Calculated properties

r²SCAN predicts that CaAgAs (F-43m) has an E_f of -0.7 eV per atom. r²SCAN gives ordered AlP0.5Sb0.5 (R3m) (under 3 GPa) (remark: without LO-TO splitting) a top zone-centre optical mode of 456 cm-1. GGA-PBEsol predicts that NaAu3TiS4 (P-43m) (remark: doubtful: the gap is so narrow that the bands may be inverted) has a hole conductivity effective mass (directional harmonic mean) of 0.450 m0. HSE03 predicts that Ti3Se2S4 (C2/m) (remark: doubtful) has a theoretical electronic band gap of 0.2 eV. r²SCAN predicts that Sr2CaS3 (P-3m1) has an average volume per atom of 26 A^3/atom. r²SCAN gives Ta8MnMo (P-1) (under 5 GPa) a density of states within about 0.2 eV of the Fermi energy of 0.860 states/eV per atom. r²SCAN gives HgCdSTe (P3m1) (remark: without LO-TO splitting) a top zone-centre optical mode of 236 cm-1. revTPSS gives Sr3InO (Pm-3m) (biaxially strained by -2% in the (001) plane) a theoretical electronic band gap of 0.0 eV. rVV10 predicts that WTiS2Se2 (R3m) (constrained to the WSnS2Se2 lattice) has a density of states within about 0.2 eV of the Fermi energy of 0.454 states/eV per atom. GGA-PBEsol gives Ca3Cu2Zn2P4 (P-3m1) an E_f of -0.8 eV per atom. HSE06 gives CsNaS (R-3m) an E_f of -1.0 eV per atom. mBEEF gives YCuIn5 (P4/mmm) an average volume per atom of 23 A^3/atom. HSE06 predicts that BaAu2SiTe3Se (P1) (+1.6% uniaxial strain along [100], other dimensions held) has a lowest zone-centre optic mode frequency (negative when imaginary) of 22.58 cm-1. r²SCAN gives Nb8Ni3Ru (C2/m) (biaxially strained by -1% in the (001) plane) a longest Ni–neighbour distance in the first coordination sphere of 2.834 Å and a perpendicular strain ε⊥ along the (001) normal of 1.097 %. MS2 predicts that Au3PS4 (P-43m) has an average volume per atom of 21 A^3/atom. GGA-PBEsol gives CaLaZnSbO6 (Cm) a lowest zone-centre optic mode frequency (negative when imaginary) of 73.56 cm-1, an average electronic part of the relative permittivity of 4.689 and a directionally averaged long-wavelength refractive index of 2.165. HSE06 predicts that ordered Mg0.5Hg0.5S (P3m1) (+1.5% uniaxial strain parallel to [1-100]) has an a of 4.153 Å, a c lattice constant of 13.23 Å, a theoretical density of 4.911 g/cc, a mean nearest-neighbor separation of 2.494 Å, a smallest first-neighbour distance of sulfur of 2.453 Å and a longest S–neighbour distance in the first coordination sphere of 2.571 Å. GGA-PBEsol gives AgAlSe2 (P-4m2) (remark: without LO-TO splitting) a top zone-centre optical mode of 385 cm-1. rSCAN predicts that Ga2S5 (I4/m) (remark: doubtful: it includes the strain energy of another functional's geometry) has an E_f of -0.4 eV per atom. r²SCAN predicts that calcium pyrovanadate (Ca2V2O7) (C2/m) has a theoretical density of 2.996 g/cc, a mean nearest-neighbor separation of 1.820 Å, an a of 7.235 Å, a unit-cell edge length b of 9.284 Å, a c lattice constant of 4.965 Å and a conventional-cell β of 102.2 °. r²SCAN gives LaSeCl (Pnma) a theoretical density of 5.507 g/cc, a mean nearest-neighbor separation of 2.990 Å, an a of 7.645 Å, a unit-cell edge length b of 4.370 Å, a c lattice constant of 9.145 Å and an average nearest-neighbor distance at the 13-coordinate Se site of 3.467 Å. As measured, it has a = 7.606, b = 4.335, c = 9.101 Å (on the paper's own axes). SevenNet-l3i5 (machine-learned potential) predicts that NiPd5 (P-62m) (remark: without LO-TO splitting) has a top zone-centre optical mode of 195 cm-1. LDA gives Ba2CdB2O6 (C2/m) (+3% uniaxial strain parallel to [010]) an average volume per atom of 13 A^3/atom. GGA-PBEsol predicts that Ba2SrHf2O7 (I4/mmm) has an average electronic part of the relative permittivity of 4.474, a directionally averaged long-wavelength refractive index of 2.115, an optical anisotropy Δn (ne − no) of 0.015 and a lowest zone-centre optic mode frequency (negative when imaginary) of 31.15 cm-1.